Crystal; Space group; Method; Lattice parameter a [Å]; Mass per unit volume [g/cc]; Mean distance to the closest neighbouring atom [Å]; Shortest Sn nearest-neighbour distance [Å]; Longest center-to-vertex distance in the Sn coordination polyhedron [Å]; lab value
Heusler SnCo2Ti; No. 225; GGA-PBEsol; 6.004; 8.731; 2.600; 2.600; 2.600; a = 6.07 Å (L2_1 full Heusler), density = 8.49 g/cm³ (AlCu2Mn type, X-ray density)